rhombohedral PbSrSbBr (space group R3m, rhombohedral) by DFT-LDA -> volume per atom 33.1 Å³ per atom
tetragonal Cr₄BC (space group I422, tetragonal), +1.6% biaxial strain in the (001) plane, other dimensions held by LDA (VWN) -> N(E) within ~0.2 eV of E_F 0.902 states/eV per atom
triclinic C₄H₆Cl₁₀Si₄ (space group P1̄, triclinic), at 2 GPa by HSE06+D3(BJ) -> calculated direct band gap 6.521 eV, m_h* (harmonic average over directions) 1.696 m₀
tetragonal Cd₇STe₆ (space group I4̄m2, tetragonal), on the lattice of Hg7STe6 by r²SCAN -> m_h* (harmonic average over directions) 0.226 m₀
cubic MgTaCu₄ (space group F4̄3m, cubic) by PET-OMAD-S (machine-learned potential) -> polycrystalline longitudinal sound velocity 4.769 km/s, shear sound speed (polycrystalline) 2.505 km/s, θ_D from the mean sound velocity 351.6 K
orthorhombic MgSc₃O (space group Cmmm, orthorhombic) by GGA-PBEsol -> N(E) within ~0.2 eV of E_F 0.630 states/eV per atom, ΔE relative to Pm3̄m 15.21 meV per atom
tetragonal Ta₃PdAu₂ (space group P4/mmm, tetragonal), on the lattice of Ta3PdPt2 by GGA-PBEsol -> N(E) within ~0.2 eV of E_F 0.627 states/eV per atom
tetragonal Ru₂NiAl₃ (space group P4/mmm, tetragonal), +0.8% uniaxial strain along [001] by r²SCAN -> volume per atom 12.9 Å³ per atom
orthorhombic Ga₄AlInN₆ (space group Cmmm, orthorhombic), -1.6% uniaxial strain along [001] by HSE -> a-axis lattice constant 4.318 Å, unit cell dimension b 12.79 Å, lattice constant c 4.217 Å, density 7.199 g/cm^3, mean nearest-neighbour (NN) spacing 2.064 Å, minimum first-shell distance around Ga 2.007 Å
monoclinic SiO₂ (space group Cc, monoclinic), -0.75% biaxial strain in the (001) plane by Tersoff (force field) -> volume per atom 15.7 Å³ per atom [experiment: unstrained SiO2 (Cc): volume 14.65 Å³/atom (diffraction)]
orthorhombic PtTe₂ (space group Pnma, orthorhombic) by DFT-LDA (remark: doubtful: it includes the strain energy of another functional's geometry) -> ΔH_f -0.36 eV per atom [experiment: PtTe2 (P-3m1): formation enthalpy -81 kJ/mol (powder, 298.15 K, calorimetry)]
trigonal MgLaCu₂Sb₂ (space group P3̄m1, trigonal) by PET-OMat-S (machine-learned potential) -> bulk modulus B_0 69 GPa